{"formula": "4H-SnS2", "measured": "band gap = 2.22 eV (4-layer polytype, optical absorption)", "xc": "HSE06+D3(BJ)", "theoretical Eg [eV]": 1.94}
{"formula": "monoclinic ordered Ge0.5Si0.5P", "sg": "Cm", "case": "free-standing 2D crystal, 1L nanosheet", "xc": "PBE0@PBE", "conduction band minimum below the vacuum level [eV]": 3.27}
{"formula": "cubic lithium thallium telluride (Li3TlTe3)", "sg": "Pm-3m", "case": "Cd_Tl, substituted fraction x = 1/4", "xc": "r2SCAN", "remark": "doubtful", "substitutional energy [eV]": -0.24}
{"formula": "WZ AlAs", "measured": "AlAs (zincblende, F-43m): bulk modulus = 77 GPa", "xc": "GFN1-xTB (tight binding)", "B0 [GPa]": 67}
{"formula": "IrNiCuAl3", "sg": "P4mm", "case": "(110) surface, 6.3 Å film", "xc": "r2SCAN", "remark": "doubtful: it includes the strain energy of another functional's geometry", "E_surf [J m⁻²]": 1.73}
{"formula": "tetragonal ordered AlSb0.25As0.5P0.25", "sg": "P-42m", "xc": "PBE", "crystallographic density Dx [g cm⁻³]": 3.495, "average distance from each atom to its closest neighbor [Å]": 2.473, "unit-cell edge length a [Å]": 5.801, "unit cell dimension c [Å]": 5.796, "average bond length from Sb to its 4 closest atoms [Å]": 2.618, "average bond length from As to its 4 closest atoms [Å]": 2.500}
{"formula": "monoclinic PtSSe", "sg": "C2/m", "case": "neutral V_S, supercell size: 36 atoms", "xc": "rev-vdW-DF2", "density of states N(E) averaged over approximately EF ± 0.4 eV [states/eV per atom]": 0.246}
{"formula": "Hf-Ru compound HfRu", "case": "(110)-cut slab, t ≈ 11 Å, outermost Hf atoms replaced with Be", "xc": "PBEsol+SOC", "density of states N(E) averaged over approximately EF ± 0.2 eV [states/eV per atom]": 0.532}
{"formula": "orthorhombic Ta-W compound TaW", "sg": "Cmmm", "case": "Mo_W, doped with 25% molybdenum", "xc": "PBE", "density of states N(E) averaged over approximately EF ± 0.4 eV [states/eV per atom]": 0.733}
{"formula": "Si2GeC", "sg": "P-4m2", "xc": "LDA", "density of states N(E) averaged over approximately EF ± 0.4 eV [states/eV per atom]": 0.162}
{"formula": "ordered NbSe0.75S1.25", "case": "free-standing 2D crystal", "xc": "PBEsol", "WF [eV]": 5.88}
{"formula": "hexagonal zirconium manganese telluride (Zr6MnTe2)", "sg": "P-62m", "xc": "PBE", "magnetic moment [Bohr magnetons per atom]": 0.16}
{"formula": "ordered GaSe0.75S0.25", "case": "free-standing 2D crystal", "xc": "PET-MAD-S 1.6 (machine-learned potential)", "remark": "doubtful: the cell and its end members may not have kept one structure", "E_mix (reference: GaS and GaSe sheets of the same type) [meV/atom]": 4.539}
{"formula": "Ti2Ni2SnSi", "sg": "Pmn21", "xc": "revPBE", "density of states N(E) averaged over approximately EF ± 0.4 eV [states/eV per atom]": 0.616}
{"formula": "rhombohedral Al7P2As5", "sg": "R3m", "case": "Sn_Al (site 1 of 7), substituted fraction x = 1/21", "xc": "PBEsol", "remark": "doubtful: it includes the strain energy of another functional's geometry", "substitutional energy [eV]": 1.69}
{"formula": "tetragonal ordered Ba0.5Sr0.5HfO3(100) slab", "sg": "I-42m", "case": "11.6-Å-thick slab", "xc": "SevenNet-0 (machine-learned potential)", "E_surf [J m⁻²]": 1.16}
{"formula": "monoclinic ordered PtNiGe0.75Si1.25", "sg": "Pm", "case": "Co_Ni (next to 4 Pt and 6 Si), substituted fraction x = 1/8", "xc": "r2SCAN", "remark": "doubtful: it includes the strain energy of another functional's geometry", "substitutional energy [eV]": -0.02}
{"formula": "monoclinic InSe", "sg": "C2/m", "measured": "InSe (R3m): formation enthalpy = -118 kJ/mol, or -0.611 eV per atom (at 298 K)", "xc": "PBE+D3", "remark": "doubtful: it includes the strain energy of another functional's geometry", "ΔHf [eV atom⁻¹]": -0.53}
{"formula": "orthorhombic Al2Ti2CN(010) slab", "sg": "Imm2", "case": "6.2-Å-thick slab", "xc": "PET-MAD-S 1.6 (machine-learned potential)", "E_surf [J m⁻²]": 1.51}
{"formula": "monoclinic magnesium lead iodide (MgPb3I8)", "sg": "P2/m", "case": "free-standing 2D crystal, 1L nanosheet", "xc": "PBE0@PBE", "ionization potential [eV]": 7.03}
{"formula": "3R-MoSe2", "case": "free-standing 2D crystal, 1L nanosheet", "xc": "optB88-vdW", "conduction band minimum below the vacuum level [eV]": 4.02}
{"formula": "brookite TiO2(010) slab", "case": "9.2-Å-thick slab", "measured": "TiO2 (brookite, Pbca): mean surface energy = 1 J/m² (calorimetry)", "xc": "Buckingham (force field)", "E_surf [J m⁻²]": 2.17}
{"formula": "orthorhombic Cd3S2Se(010) slab", "sg": "Imm2", "case": "12.6-Å-thick slab", "xc": "r2SCAN", "E_surf [J m⁻²]": 0.45}
{"formula": "hexagonal molybdenum chromium carbide (MoCrC2)", "sg": "P6_3/mmc", "case": "neutral V_C, relative to the pure elements, supercell of 32 atoms", "xc": "PBEsol", "defect formation energy [eV]": 1.25}